First-principles data

| Compound | Symmetry | System | experiment | Theory | Remark | Result |
|---|---|---|---|---|---|---|
| cubic GeSi7 | P-43m, No. 215 | -1.2% [111] uniaxial strain | - | B1WC | - | theoretical direct band gap 0.942 eV |
| cubic CaSr3O4 | Pm-3m, No. 221 | +1% strain along [001], no Poisson relaxation | - | RS-DDH | - | theoretical direct band gap 5.619 eV |
| SrLi2GeS2Se2 | C2 | +1% biaxial strain in the (001) plane | - | r²SCAN | - | theoretical direct band gap 2.024 eV |
| α-GeTe | R3m | - | - | HSE | - | theoretical direct band gap 1.035 eV |
| Cd2Zn3S2Se3 | Imm2 | - | - | r²SCAN+D4 | - | theoretical direct band gap 1.518 eV |
| tetragonal IrCsRb2Cl6 | I4/m, No. 87 | - | - | SCAN0 | - | theoretical direct band gap 4.928 eV |
| rhombohedral Ag6SrF8 | R-3, No. 148 | - | - | RS-DDH | - | theoretical direct band gap 3.463 eV |
| rhombohedral Sb4S3SeTe2 | R3m, No. 160 | - | - | HSE06+D3(BJ) | - | theoretical direct band gap 0.387 eV |
| beta-cristobalite-type GeO2 | I-42d, No. 122 | +2.4% [001] uniaxial strain | unstrained GeO2 (rutile, P42/mnm): band gap = 4.68 eV | HSE | - | theoretical direct band gap 5.986 eV; total energy per atom referenced to zero strain 1.153 meV atom⁻¹; uniaxial stress σ (positive in tension) 0.988 GPa |
| tetragonal LuYPAsO8 | I-4m2, No. 119 | cell parameters taken from YLuVAsO8 | - | HSE | - | theoretical direct band gap 6.004 eV |
| trigonal AlGaInP3 | P3m1, No. 156 | +0.5% isotropic strain within the (0001) plane | - | GGA-PBEsol | - | theoretical direct band gap 1.043 eV |
| rhombohedral AuCsF6 | R-3m, No. 166 | +1% isotropic strain within the (0001) plane | - | r²SCAN | - | theoretical direct band gap 2.926 eV |
| tetragonal Ga2ZnSiAs4 | I-42m, No. 121 | - | - | HISS | - | theoretical direct band gap 2.168 eV |
| Sc4InGaN6 | P2/m | - | - | LMBJ | - | theoretical direct band gap 2.045 eV |
| wurtzite InN | P63mc | -0.8% uniaxial strain along [11-20] | unstrained InN (P63mc): band gap = 0.7 eV (photoluminescence) | PBE0 | - | theoretical direct band gap 1.352 eV; total energy per atom referenced to zero strain 0.647 meV atom⁻¹; uniaxial stress σ (positive in tension) -1.400 GPa |
| triclinic W2La2O9 | - | - | - | GGA-PBEsol | - | theoretical direct band gap 3.048 eV |
| tetragonal B3N2P | I-4m2, No. 119 | - | - | DD-RSH-CAM | - | theoretical direct band gap 2.765 eV |
| monoclinic Hg3Cd3Se2Te4 | Cm, No. 8 | +2.4% [010] uniaxial strain | - | CAM-B3LYP | - | theoretical direct band gap 2.939 eV |
| CdZnSeTe | I212121 | at 8 GPa | - | r²SCAN+SOC | - | theoretical direct band gap 1.221 eV |
| YbOCl | R-3m | at 6 GPa | - | r²SCAN+D4 | 4f levels left out | theoretical direct band gap 5.603 eV |
| Mg4SnSe5 | Immm | - | - | HSE | - | theoretical direct band gap 1.679 eV; hole effective mass (harmonic mean over directions) 0.222 m_e |
| SnSi3O8 | Immm | on the lattice of SnGe3O8 | - | HSE | - | theoretical direct band gap 3.911 eV |
| tetragonal Pb4S3Se | P4/mmm, No. 123 | - | - | r²SCANh | - | theoretical direct band gap 0.945 eV |
| kesterite-type SnZnCu2Se4 | - | shear strain of +1.5% between the [110] and [001] directions | unstrained SnZnCu2Se4 (I-4): band gap = 1.0 eV (direct) | HSE | - | theoretical direct band gap 0.887 eV; total energy per atom referenced to zero strain 0.626 meV atom⁻¹; τ_shear 0.561 GPa |